## ordered In1.5Ga0.5O3 (R-3)
G0W0@r2SCAN results
theoretical Eg,dir − Eg (G0W0, no excitonic effects): 0.11 eV

## CsYZnTe3 (Cmcm)
AMSET without the carriers' screening of phonons (r2SCAN's bands fitted to HSE06's, with spin-orbit coupling) results
μp at 900 K from AMSET: 7 cm²/(V s)
AMSET power factor S²σ at optimal hole doping at 900 K: 3.9 μW/(cm K²)
Seebeck coefficient calculated with AMSET at 900 K and a hole concentration of 10¹⁹ cm⁻³: 387 uV/K
p-type zT_max at 900 K for an assumed κ_lat: 0.30
μh (AMSET, 900 K, second-best axis): 5 cm²/(V s)
polar optical phonon scattering rate of holes in the pure crystal at 900 K: 414.8 per ps

## orthorhombic Ag2SO4 (Fddd)
r2SCAN+rVV10 results
V/N: 13.4 Å³ per atom
experiment: volume = 13.40 Å³/atom (diffraction)

## magnesium iron oxide (Mg6FeO8) (Fm-3m)
r2SCAN+U results
V/N: 9.7 Å³ per atom